At the r2SCAN level, Nb2RhB2H (space group P4/mbm) shows a shear modulus of 154 GPa and an E of 389 GPa.

At the PBE level, La2Ir3PtSi4 (space group P-4m2) shows a shear modulus of 85.8 GPa and an E of 215 GPa.

At the r2SCAN level, Rb2LiInF6 (space group Fm-3m) shows a shear modulus of 22 GPa and an E of 57 GPa.

When InSb (F-43m) is measured, the shear modulus is 22.1 GPa (isotropic average of measured elastic constants) and the Young's modulus is 61.9 GPa (zincblende, isotropic polycrystal average). At the r2SCAN level, indium monoantimonide shows a shear modulus of 23 GPa and an E of 58 GPa.